DFT results

We ran PBE+D4 on cubic CdSe (cadmium(II) selenide) [Fm3̄m, No. 225] (started as rocksalt) and found that its bulk modulus is 67 GPa. In experiments on it, the bulk modulus is 74 GPa (6-coordinate, high-pressure phase).

We ran SevenNet-0 (machine-learned potential) on monoclinic ordered Hf₃Ta₀.₅Nb₀.₅C₄ [C2/m, No. 12] and found that its bulk modulus is 265 GPa.

When orthorhombic tantalum niobium nitride (TaNb₂N₃) [Immm, No. 71] is calculated with DFT (PBE), the energy of formation is -0.96 eV per atom.

We ran SevenNet-l3i5 (machine-learned potential) on rhombohedral iridium cobalt silicide (IrCoSi₄) [R3̄m, No. 166] (remark: without LO-TO splitting) and found that its top optical phonon is 368 cm⁻¹.

We ran PET-OMat-S (machine-learned potential) on rhombohedral CuAl₅ intermetallic [R3̄c, No. 167] and found that its shear modulus (Hill average) is 12.08 GPa, its Young's modulus (Hill average) is 34.48 GPa, its elastic constant C11 is 115.6 GPa, its elastic constant C12 is 75.80 GPa, its elastic constant C13 is 58.59 GPa and its elastic constant C33 is 102.9 GPa.

We ran DFT (PBE) on Se [Pm-3m] and found that its density of states within about 0.2 eV of the Fermi level is 0.483 states/eV per atom and its mean Fermi velocity is 16.28 10⁵ m/s.

When trigonal ordered Ga₀.₅Al₀.₅N [P3m1, No. 156] (P3m1 order with 33% unlike pairs) is calculated with revPBE, the calculated band gap is 2.43 eV.

When trigonal Pb₂ZnS₂Se [P3m1, No. 156] is calculated with DFT (PBEsol), the density is 7.483 g/cm³, the mean distance to the nearest neighbour is 2.776 Å, the lattice constant a is 4.003 Å, the lattice constant c is 9.962 Å and the mean distance from the Zn site to its 6 nearest neighbours is 2.661 Å.

When monoclinic ordered Hf₀.₇₅Zr₀.₂₅S₁.₅Se₀.₅ [Pm, No. 6] is calculated with DFT (PBE), the calculated smallest direct gap is 0.651 eV.

When orthorhombic zirconium copper mercury germanide (Zr₄Cu₄HgGe) [Cmmm, No. 65] (+1% biaxial strain in the (010) plane) is calculated with DFT (PBEsol), the density of states within about 0.2 eV of the Fermi level is 0.811 states/eV per atom, the energy relative to the unstrained cell is 1.956 meV/atom and the mean in-plane stress, positive in tension is 1.895 GPa.

When hcp yttrium [P6₃/mmc, No. 194] is calculated with MACE-MPA-0 (machine-learned potential), the volume is 32.4 Å³ per atom. When it is measured, the volume is 33.01 Å³/atom (diffraction).

When InAlMgO4 [R3m] is calculated with HSE06 hybrid DFT, the calculated band gap is 4.28 eV.

When Ge2SbInTe5 [P3m1] (+1.2% biaxial strain in the (0001) plane) is calculated with r2SCAN+rVV10, the density of states within about 0.4 eV of the Fermi level is 0.228 states/eV per atom, the energy relative to the unstrained cell is 1.722 meV/atom and the mean in-plane stress, positive in tension is 0.842 GPa.

When tetragonal ordered Ge₀.₅Si₀.₅S₂ [I4̄, No. 82] is calculated with r2SCAN meta-GGA, the volume is 23.2 Å³ per atom.

We ran r2SCAN+rVV10 on CoI2 [C2/m] (remark: doubtful: the cell's symmetry or starting geometry may have kept it from a lower structure) and found that its net moment is 0.00 μB per atom.

When tetragonal ordered CsGe₀.₅Sn₀.₅Cl₃ [P4/mmm, No. 123] is calculated with DFT (PBEsol), the volume is 31.3 Å³ per atom.